Calculated properties

We ran MACE-MPA-0 (machine-learned potential) on HfNbSi2O8 (P-4m2) and found that its mean atomic volume is 10.1 Å³/atom.
When ZrHf2SiO8 (Pm) is calculated with PBEsol, the mean atomic volume is 11.3 Å³/atom.
We ran PET-OMAD-S (machine-learned potential) on trigonal BaSi2 and found that its mean atomic volume is 24.6 Å³/atom. In experiments on it, the volume is 25.20 Å³/atom (diffraction).
When NbWTi2O8 (Immm) is calculated with PBEsol, the mean atomic volume is 10.9 Å³/atom.